Computed values

[DFT (LDA)] MgSc3Pt2 in P4/mmm, on the lattice of MgSc3Ni2: D(E) averaged from about 0.2 eV below to about 0.2 eV above E_F = 0.900 states/eV per atom
[rev-vdW-DF2] ZrSeTe in P21/m, at 8 GPa: volume = 23.7 Å³ per atom
[hybrid DFT (HSE06)] Mg2CdHg2Te5 in C222: lattice parameter a = 6.541 Å, lattice constant b = 32.45 Å, c-axis lattice parameter = 6.538 Å, crystallographic density D_x = 5.745 g/cm³, nearest-neighbor distance averaged over all atoms = 2.815 Å
[TM] Pb2WTiO6 in C2/m: heat of formation = -2.03 eV/atom
[DFT (r2SCAN)] MgCdSn4O6 in Pm: heat of formation = -1.51 eV/atom
[rVV10] C5H7N11O6 in P-1, at 4 GPa: longest H bond length in the first coordination shell = 1.079 Å, relative volume variation = -12.57 %
[DFT (PBEsol)] Pb2ScBiO6 in R-3, -0.75% uniaxial strain along [0001] (remark: doubtful): harmonic mean of the directional hole effective masses = 1.302 mₑ
[SevenNet-0 (machine-learned potential)] Fe5Ga2Si in I4/mmm, (001) plane strained biaxially by -0.75%: volume = 11.7 Å³ per atom
[PBEsol+DMFT] SrNiMnGe2 in I-4m2: maximum long-time d-shell magnetic moment in the paramagnetic phase = 2.462 Bohr magnetons, largest instantaneous d-shell moment m_inst = 2.943 Bohr magnetons
[DFT (r2SCAN)] Tl2SnBr6 in Fm-3m: volume = 32.6 Å³ per atom
[DFT (PBEsol)] Ba2IrCuGa4 in Amm2, lattice parameters set to Ba2IrCuAl4 values: D(E) averaged from about 0.2 eV below to about 0.2 eV above E_F = 0.584 states/eV per atom
[RS-DDH] Zn3V2O8 in R-3m: theoretical minimum direct energy gap = 5.271 eV [measured: Zn3V2O8 (Cmce): band gap = 2.96 eV (powder, UV-vis absorption edge with integrating sphere)]
[r2SCAN-L] CdCuAs in I4_1md: D(E) averaged from about 0.2 eV below to about 0.2 eV above E_F = 0.310 states/eV per atom
[DFT (r2SCAN)] Hf2C3 in Cmcm, on the lattice of Hf2B3: D(E) averaged from about 0.2 eV below to about 0.2 eV above E_F = 0.252 states/eV per atom
[HSE06+D3] KrF3 in P2_1/c: theoretical E_gap = 4.72 eV
[DFT (r2SCAN)] Sr6Ca6SnSi5 in P-6, (0001) plane strained biaxially by +0.75%: strain energy E_s = 0.784 meV per atom, average in-plane stress (tensile positive) = 0.582 GPa
[DFT (PBEsol)] RuCo2IrRh2Al6 in Fmm2: D(E) averaged from about 0.4 eV below to about 0.4 eV above E_F = 0.240 states/eV per atom, polycrystalline shear modulus in the Voigt-Reuss-Hill approximation = 128.4 GPa, Young's modulus (Voigt–Reuss–Hill average) = 320.9 GPa, maximum zone-centre phonon frequency ω_max of the modelled cell = 443.0 cm^-1, total energy with respect to the Pmm2 configuration with 33% unlike-atom pairs = -6.100 meV per atom, ν_VRH = 0.249
[BEEF-vdW] Cd3Zn4Te7 in Cm: harmonic mean of the directional hole effective masses = 0.187 mₑ
[GFN1-xTB (tight binding)] GeSi4C5 in P3m1, lattice parameters set to SnSi4C5 values: C33 = 407.7 GPa, C44 = 108.6 GPa, ν_VRH = 0.218, longitudinal sound speed in the polycrystalline material = 10.08 km s⁻¹, aggregate shear-wave velocity V_S = 6.052 km s⁻¹, θ_D from elastic constants = 879.1 K
[DFT (PBEsol)] Pb2Ge2SSe3 in I4/mmm, at 4 GPa: R(589 nm) = 65.33 %, n at 589 nm = 5.468, k (589 nm) = 4.609, n at 193 nm = 1.077, k (193 nm) = 1.585
[HSE12] MgCd3O4 in P-4m2: theoretical E_gap = 1.99 eV
[DFT (r2SCAN)] ZnIn4P4Te in R3m: heat of formation = -0.40 eV/atom
[r2SCAN+rVV10] W2Ru2Cu3Ni in Pmmm (remark: doubtful: it includes the strain energy of another functional's geometry): total energy with respect to the Fmmm-ordered phase = -2.474 meV per atom
[DFT (PBEsol)] EuPtGe3 in I4mm, on the lattice of EuCoGe3: net spin moment = 1.35 μB/atom [measured: unstrained EuPtGe3 (BaNiSn3-type tetragonal, I4mm): saturation moment per atom = 1.3 μB (single crystal, in a saturating field, 1.85 K, magnetisation)]